Within r2SCAN+rVV10, orthorhombic GaSbTe (Pnma) is found to have a theoretical electronic band gap of 0.74 eV. Within DFT-r2SCAN, SrCuGe3 (I4mm) is found to have a shear modulus μ of 36 GPa and a Young's modulus (Y) of 93 GPa. Within MPB, on r2SCAN with the gap of HSE06, orthorhombic PbTi2SnO6 (Amm2) is found to have a shortest wavelength with anomalous dispersion in a waveguide of 663 nm. monoclinic V5Te8 (C2/m) was studied in DFT-r2SCAN, where its density ρ equals 6.42 g/cm3, its formation energy ΔE_cp relative to the most competing phases equals 20 meV per atom, its atomisation energy per atom equals 3.74 eV/atom and its electronic DOS g(E_F) equals 0.40 per eV per atom. Within DFT-HSE06, Na3FeO3 (P21/c) is found to have a theoretical smallest direct gap of 3.85 eV. tetragonal ScMn4Al8 (I4/mmm) was studied in DFT-r2SCAN, where its bulk modulus B_0 equals 99 GPa. orthorhombic Y2Cu2Tl (Cmmm) was studied in DFT-r2SCAN, where its formation energy equals -0.37 eV/atom. PbSe (Cmcm) was studied in DFT-HSE06, where its theoretical smallest direct gap equals 1.26 eV. In the lab, PbSe (rocksalt, Fm-3m) shows a smallest direct gap of 0.29 eV (300 K, direct). Within DFT-r2SCAN, monoclinic In3AlN4 (Cm) is found to have a shear modulus μ of 68 GPa and a Young's modulus (Y) of 177 GPa. Within DFT-HSE06, tetragonal CdMnAl4S8 (P-4) is found to have a theoretical smallest direct gap of 4.07 eV and a theoretical band gap with SOC of 4.01 eV. tetragonal Hg4BeS5(110) surface (I-4) was studied in DFT-r2SCAN, where its γ_surf equals 0.36 J m⁻². Within an optimally tuned hybrid with spin-orbit coupling, monoclinic Mg2Sn2AsP3 (C2) is found to have a theoretical electronic band gap of 2.00 eV. Within DFT-r2SCAN, Ti3WMo2B4 (Amm2) is found to have a Drude plasma frequency calculated with r2SCAN of 3.95 eV, a ρ(300 K) for 8 nm × 8 nm wire from r2SCAN of 16.2 uOhm cm, a phonon contribution to the resistivity at 77 K (Ziman formula, r2SCAN meta-GGA) of 0.98 uOhm cm, a Drude relaxation time at 300 K (r2SCAN) of 19.1 fs, a phonon-limited temperature coefficient of resistivity α (300 K) of 0.459 % per K and a ratio of the largest to the smallest principal resistivity calculated with r2SCAN of 2.65. orthorhombic YAs5O14 (Pnma) was studied in DFT-r2SCAN, where its density ρ equals 3.98 g/cm3, its formation energy ΔE_cp relative to the most competing phases equals 61 meV per atom and its atomisation energy per atom equals 4.48 eV/atom. Within Boltzmann equation in r2SCAN, marcasite FeTe2 (Pnnm) is found to have a fractional contribution of intermode tunnelling to κ_ph at T = 300 K from the phonon Boltzmann equation in r2SCAN of 0.34 %, an anisotropy factor κ_lat(max)/κ_lat(min) at T = 300 K from the BTE with the r2SCAN meta-GGA of 1.11, a r2SCAN BTE phonon thermal conductivity κ_ph in the direction of poorest heat conduction at 300 K of 17.51 W m⁻¹ K⁻¹, an average phonon linewidth-to-frequency ratio at 300 K from the Boltzmann transport equation with r2SCAN of 0.43 % and an orientationally averaged κ_lat at 300 K from r2SCAN of 18.4 W m⁻¹ K⁻¹. In the lab, it shows a thermal conductivity of 3.36 W/(m K) (polycrystal, 300 K, measured total). tetragonal Fe5Si2B (I4/mcm) was studied in Meep, on r2SCAN, where its wire grid polarizer contrast ratio at 248 nm equals 33.6 dB and its transmittance of the wire-grid polariser at a wavelength of 248 nm equals 44 %. Within DFT-r2SCAN, MgCd2Te3 (Imm2) (temperature: 300) is found to have a c-axis phonon thermal conductivity κ_ph at T = 300 K (Boltzmann transport equation, r²SCAN meta-GGA) of 5.01 W m⁻¹ K⁻¹ and an increase in κ_L from natural abundance to isotopically pure at 300 K in r2SCAN of 1.6 %. Within r2SCAN, for the best-conducting or the mean polarisation, MnFe4Ga (P-1) (remark: above a zero of ε1 at 6.27 eV that is too damped to count) is found to have a lowest plasmon energy for the most conductive or the average polarisation of 15.97 eV. Within DFT-HSE06, rhombohedral ZnGe(SO4)3 (R3c) is found to have a κ_L along a at 300 K (HSE06, BTE) of 1.18 W m⁻¹ K⁻¹, a lattice thermal conductivity κ_b at 300 K from HSE06 BTE calculations of 1.18 W m⁻¹ K⁻¹, a κ_L along c at 300 K (HSE06, phonon BTE) of 1.76 W m⁻¹ K⁻¹, a phonon mean free path at 50% cumulative lattice thermal conductivity at 300 K (BTE, HSE06) of 8.1 nm, an average isotopically pure lattice thermal conductivity at 300 K (BTE, HSE06) of 1.38 W m⁻¹ K⁻¹ and a relative contribution of four-phonon processes to the scattering of heat-carrying modes at 300 K, from the Boltzmann transport equation with HSE06 of 35.9 %. A (10-10)-oriented surface of SNAS (Sr3Al3NbSi2O14) was studied in DFT-r2SCAN, where its E_vac − E_VBM equals 6.09 eV. Within DFT-r2SCAN, SrMg2Ga2N4 (Cm) is found to have an electronic part of the relative permittivity (ε_el) of 5.47, a lowest zone-center optical phonon frequency of 88 cm^-1, a maximum phonon frequency ω_max at Γ (with NAC) of 737 cm^-1 and a mean polar phonon frequency of 152 cm^-1. Within DFT-r2SCAN, tetragonal Ta5Mn3(110) surface (P4/mmm) (nonmagnetic calculation) is found to have a γ_surf of 3.08 J m⁻². rhombohedral Zn3In2Se6 (R3) was studied in AMSET without the carriers' screening of phonons (r2SCAN's bands fitted to HSE06's, with spin-orbit coupling), where its hole mobility at 900 K (AMSET) equals 4 cm² V⁻¹ s⁻¹, its maximum p-type power factor at 900 K from AMSET equals 6.1 μW/(cm K²), its AMSET-predicted Seebeck coefficient α at n_h = 10¹⁹ cm⁻³ and T = 900 K equals 474 μV K⁻¹, its p-type zT_max at 900 K for an assumed κ_lat equals 0.44, its hole drift mobility along the second-best axis at T = 900 K from AMSET equals 3 cm² V⁻¹ s⁻¹ and its hole POP scattering rate at 900 K (undoped crystal) equals 342.3 per ps. Within G0W0 from r2SCAN, rock-salt strontium monotelluride (Fm-3m) is found to have a theoretical minimum direct G0W0 band gap without excitonic effects of 4.11 eV.